DFT results

In experiments on MnF2 (P42/mnm), the ordered moment is 5.12 μB (for Mn, neutron powder diffraction). Calculations on rutile MnF2 in P42/mnm, tetragonal with DFT (PBEsol) yield a highest spin magnetic moment among all atomic sites of 4.416 Bohr magnetons. With DFT (PBEsol), we obtain for SrCaMn2Bi4 in P4mm, tetragonal (+2.4% uniaxial strain along [100], other dimensions held) (remark: not the ground state; doubtful) an electronic DOS in a window of about ±0.2 eV centered on the Fermi energy of 0.663 states/eV per atom. With DFT (PBE), we obtain for cubic SrTiO3 in Pm-3m, cubic (+4.5% biaxial strain in the (001) plane) an E(ε) − E(0) of 46.97 meV/atom and a mean in-plane stress (negative in compression) of 12.56 GPa. With DFT (LDA), we obtain for InGaSb2 in P3m1 a bulk modulus K of 50 GPa. Calculations on GeSi2N4 in R3m, rhombohedral (at 16 GPa) with DFT (r2SCAN) yield a (V − V_0)/V_0 of -4.776 %. With DFT (PBE), we obtain for Pd2Ni2GeSi3 in Pm, monoclinic (+4.5% shear strain between [010] and [100]) an average nearest-neighbor distance ⟨d_NN⟩ of 2.352 angstrom, a shortest center-to-vertex distance in the Pd coordination polyhedron of 2.404 angstrom and a maximum first-shell bond length around palladium of 2.905 angstrom. With r2SCAN+rVV10, we obtain for YGa2AlN4 in P2/m, monoclinic an average volume per atom of 10.5 Å³/atom. Calculations on La4S5O in Cm (-3.6% biaxial strain in the (001) plane) with SevenNet-0+D3(BJ) (machine-learned potential) yield an E(ε) − E(0) of 15.84 meV/atom and a mean in-plane stress (negative in compression) of -3.029 GPa.